DFT results

We ran BLYP on K3GdF6 (space group P21/c) and found that its volume is 20.4 A^3/atom. When Ba3P3O10Cl (space group Pca21) is calculated with RPBE, the theoretical smallest valence-to-conduction band separation at the same k-point is 5.28 eV. When NZP-type RbTi2(PO4)3 is calculated with rev-vdW-DF2, the C33 is 224 GPa, the C44 is 80.7 GPa and the C66 is 48.6 GPa. Experiment gives AlSb (F-43m) a C44 of 41.55 GPa (sphalerite, 300 K, ultrasonic wave propagation). When AlSb is calculated with DFT (r2SCAN), the C33 is 86.1 GPa, the C44 is 41.4 GPa and the C66 is 41.4 GPa. Experiment gives LaAu2Ge2 (I4/mmm) a = 4.422, c = 10.45 Å (ThCr2Si2-type tetragonal, 300 K, powder XRD). When LaAu2Ge2 (space group I4/mmm) is calculated with HSEsol, the cell parameter a is 4.430 angstrom and the unit cell dimension c is 10.345 angstrom. Measurements on Yb2Ni12P7 (P-6) find a = 9.051, c = 3.658 Å (diffraction). We ran HSE06+D3 on Yb2Ni12P7 (space group P-6) and found that its cell parameter a is 8.865 angstrom and its unit cell dimension c is 3.553 angstrom. When GaSb (F-43m) is measured, a = 6.13 Å (zincblende). When GaSb is calculated with rVV10, the cell parameter a is 6.249 angstrom. Measurements on OsSi (P213) find a band gap of 0.34 eV (cubic FeSi type, 300 K). When FeSi-type OsSi (space group P213) (using the r²SCAN-relaxed structure) is calculated with CAM-B3LYP, the theoretical E_gap is 3.69 eV. When Ti2CS (P63/mmc) is measured, the volume is 12.49 Å³/atom (diffraction). We ran BEEF-vdW on Ti2CS (space group P63/mmc) and found that its volume is 12.5 A^3/atom. Experimentally, TiOCl (Pmmn) has a = 3.38, b = 3.79, c = 8.03 Å (diffraction, on the paper's own axes). When TiOCl (space group Pmmn) is calculated with rVV10, the cell parameter a is 3.275 angstrom, the lattice constant b is 4.019 angstrom and the unit cell dimension c is 7.465 angstrom. As measured, LuN (Fm-3m) has a formation enthalpy of -72.2 kcal/mol (NaCl type). We ran vdW-DF3-opt2 on LuN (space group Fm-3m) and found that its heat of formation is -2.00 eV/atom. When LaPt2 (Fd-3m) is measured, a = 7.755 Å (diffraction). When C15 LaPt2 (space group Fd-3m) is calculated with DFT (PBEsol), the cell parameter a is 7.749 angstrom. When KSb5S8 (space group Pc) is calculated with vdW-DF-cx, the heat of formation is -0.45 eV/atom. When YAlO3 (Pnma) is measured, a = 5.33, b = 7.37, c = 5.18 Å (on the paper's own axes). When YAlO3 perovskite is calculated with hybrid DFT (HSE06), the cell parameter a is 5.328 angstrom, the lattice constant b is 7.360 angstrom and the unit cell dimension c is 5.166 angstrom. Experimentally, FeSi (P213) has a band gap of 0.06 eV (cubic, approximate, below 100 K; gap closes at higher temperature). When ε-FeSi is calculated with r2SCANh, the theoretical E_gap is 0.22 eV. We ran DFT (r2SCAN) on LaVO4 (space group P21/c) and found that its cohesion energy is 6.60 eV/atom. We ran PBE0 on monticellite (CaMgSiO4) and found that its theoretical E_gap is 7.26 eV. As measured, Cd4As2I3 (Pa-3) has a = 12.993 Å (diffraction). We ran rev-vdW-DF2 on Cd4As2I3 (space group Pa-3) and found that its cell parameter a is 13.101 angstrom. Experiment gives InCl (P213) a volume of 29.56 Å³/atom (diffraction). We ran PBE+D3 on yellow InCl and found that its volume is 28.7 A^3/atom. When cubic BaZrO3 (space group Pm-3m) is calculated with r2SCAN0 (remark: the highest of several), the zone-centre longitudinal optic mode frequency is 712 cm^-1. In the lab, I (Cmce) shows a Debye temperature of 106 K (calorimetric, fitted to heat capacity curve). We ran BEEF-vdW on orthorhombic I (space group Cmce) and found that its longitudinal wave velocity v_l is 1.66 km/s, its transverse speed of sound is 0.982 km/s and its Debye temperature T_D is 76.4 K. We ran revPBE on TlGaTe2 (space group I4/mcm) and found that its heat of formation is -0.39 eV/atom. We ran r2SCANh on Li2MoO3(TeO3) (space group P21/c) and found that its cell parameter a is 5.366 angstrom, its lattice constant b is 13.048 angstrom, its unit cell dimension c is 8.410 angstrom and its angle β between lattice vectors a and c is 124.50 deg. As measured, H3PO4 (P21/c) has a formation enthalpy of -1279 kJ/mol, or -1.657 eV/atom (single crystal, 298.15 K, relative to white phosphorus). When H3PO4 (space group P21/c) (on the r2SCAN+rVV10 structure) is calculated with RPA, the heat of formation is -1.57 eV/atom.